rhombohedral barium bismuth oxide, (11-20) biaxial strain, ε = +2.25%; PET-MAD-S 1.6 (machine-learned potential); atomic volume 16.8 Å³/atom; vs experiment: unstrained BaBiO3 (R-3): volume 16.58 Å³/atom (diffraction)